Compound; Space group; System; lab value; Theory; Remark; Result
Ag2In(11-20); R3m, rhombohedral; 4.5-Å-thick slab; -; r²SCAN; doubtful: it includes the strain energy of another functional's geometry; γ_surf 0.73 J/m^2
alpha-NiS; P63/mmc; (10-10) surface, 5.9 Å film; -; GGA-PBEsol; -; "average distance from each atom to its closest neighbor 2.272 Å; geometric slab thickness excluding atomic radii 4.682 Å; minimum distance between any two atoms 2.252 Å"
Mg2GaAl3O8; Cm, monoclinic; -; -; GGA-PBEsol; -; "cell length a 16.88 Å; b-axis length 3.113 Å; lattice parameter c 5.393 Å"
InP; -; (110) film, about 8 Å thick, with As for the outermost P; -; GGA-PBEsol; -; ionisation energy 4.93 eV
W3MoN4; Cm; neutral W vacancy (site 3 of 3), 24-atom cell; -; GGA-PBE; -; "average outward movement of the atoms coordinating the defect site 0.065 Å; maximum host-atom displacement 0.093 Å"
Mg2TiGeO6; R3, rhombohedral; F_O (site 2 of 2), sublattice concentration 1/24; -; GGA-PBE; -; "cell length a 5.097 Å; lattice parameter c 13.94 Å; average bond length at the dopant site (4 nearest neighbors) 2.171 Å; ΔV_atom/V_atom 1.049 %"
Cs2PbSnI6; Pmc21; -; -; LDA; -; formation energy per atom -1.30 eV per atom
ilmenite-type ZnGeO3; R-3, rhombohedral; F_i×, 40 atoms/cell; -; r²SCAN; -; "net spin magnetic moment per cell 1 Bohr magnetons; maximum atom-resolved spin moment 0.251 Bohr magnetons"
Zr2Se3S; Cm; sheet, 2 layers; -; PBE+D3(BJ); -; ionisation energy 5.62 eV
GeC7; P-43m, cubic; -; -; GGA-PBEsol; -; computed bandgap energy 2.59 eV
insizwaite (PtBi2); -; -; volume 25.09 Å³/atom (diffraction); GGA-PBE; -; volume 26.6 Å³/atom
ZrCl3; P63/mcm; W substituting for Zr, 1 in 6; -; PBE+D3(BJ); -; N(E) within ~0.4 eV of EF 0.385 states/eV per atom
Sr2HfRuO6; I4/m, tetragonal; -; -; GGA-PBEsol; -; formation energy per atom -2.71 eV per atom
Sc2SeTe2; -; two-dimensional structure; -; GGA-PBEsol; doubtful; EA 4.78 eV
HfAl3; C2/m; Zr substituting for Hf, 1 in 8; -; GGA-PBEsol; -; "cell length a 5.610 Å; b-axis length 5.611 Å; lattice parameter c 8.994 Å; average bond length at the dopant site (12 nearest neighbors) 2.887 Å; ΔV_atom/V_atom 0.200 %"
Ga3Al3NAs5; Pmm2, orthorhombic; V_Ga× (site 1 of 3), 24 atoms/cell; -; LDA; doubtful: the moment doesn't fit the electron count, so bands are partly filled on this k-mesh; "net spin magnetic moment per cell 1.128 Bohr magnetons; maximum atom-resolved spin moment 0.493 Bohr magnetons"
Sr2ZrMnO6; P4/mmm, tetragonal; -; -; LDA; -; magnetic moment 0.30 Bohr magnetons per atom
4H-ZnSe; P63mc; (10-10) surface, 3.4 Å film; bulk ZnSe (zincblende, F-43m): band gap 2.67 eV; GLLB-SC; -; computed bandgap energy 3.60 eV
rhombohedral MoS2; -; two-dimensional structure, number of layers: 1; MoS2 (P63/mmc): electron affinity 4 eV; LDA; -; EA 4.36 eV
alpha-cristobalite-like CO2(100); P41212, tetragonal; 9.9-Å-thick slab; -; PBE0@PBE; -; EA 2.53 eV
Zn6S5Se; Cm, monoclinic; -; -; GGA-PBE; -; "cell length a 20.18 Å; b-axis length 3.883 Å; lattice parameter c 6.727 Å"
Mn3Ir(10-10); P63/mmc, hexagonal; 13.3-Å-thick slab; -; GGA-PBEsol; doubtful; N(E) within ~0.2 eV of EF 0.984 states/eV per atom
BiSbSeTe2; R3m, rhombohedral; -; -; PBE+D3(BJ); -; softest optical mode frequency at q = 0 (negative if unstable) 44.90 cm^-1
InGaAlN3; P3m1, trigonal; V_Ga×, -1.5% biaxial strain in the (0001) plane of the ordered structure, 24-atom supercell, referenced to the pure elements; -; PET-OMat-S+D3(BJ) (machine-learned potential); -; defect formation energy 7.03 eV
GaAlAsSb(11-20); P3m1, trigonal; 8.4-Å-thick slab; -; WC; -; EA 3.76 eV
Cu; -; Nb_Cu, sublattice concentration 1/27; -; GGA-PBEsol; -; ΔE_sub 1.48 eV
TiSi; Cmmm, orthorhombic; Nb_Ti, sublattice concentration 1/16; -; GGA-PBE; -; N(E) within ~0.4 eV of EF 0.621 states/eV per atom
InTeI; P21/c, monoclinic; two-dimensional structure, number of layers: 1; -; revPBE+D3(BJ); -; directionally averaged hole effective mass (harmonic mean) 0.992 mₑ
Ga2NAs; C2/m, monoclinic; -; -; GGA-PBE; -; N(E) within ~0.2 eV of EF 0.117 states/eV per atom
TiNbSi4(100); Pmma, orthorhombic; 5.4-Å-thick slab; -; r²SCAN; -; N(E) within ~0.2 eV of EF 0.391 states/eV per atom
argutite (GeO2); -; (100)-oriented surface, 4.5-Å-thick slab; -; SevenNet-0 (machine-learned potential); -; γ_surf 0.73 J/m^2
antifluorite Li2Se(110); -; 4.3-Å-thick slab; -; MS2; -; ionisation energy 5.36 eV